Crystal  Symmetry  Case  Functional  Average volume per atom [Å^3/atom]  experiment
Sc3Pt2Ga  Immm  +1% biaxial strain in the (010) plane  DFT-PBEsol  18  -
CuAl6  I4/mmm, No. 139  under biaxial strain of -0.75% in the (001) plane  SevenNet-0 (machine-learned potential)  16  -
BaZrN2  P4/nmm  -1.5% uniaxial strain along [001]  DFT-HSE06  18  -
Sr2In6Si  P-3m1, No. 164  -  r2SCAN+SOC  27  -
Mg2La3Sn  Cmmm, No. 65  under uniaxial strain of -1.2% in the [010] direction  DFT-r2SCAN  31  -
HfZrTiSe6  Cm  -1% uniaxial strain along [100]  r2SCAN+D3(BJ)  24  -
C34H28N4  C2/m, No. 12  -  r2SCAN+D3(BJ)-ATM  10  volume = 10.25 Å³/atom (296 K, diffraction)
PdSnTeSe3  P21, No. 4  -  DFT-r2SCAN  27  -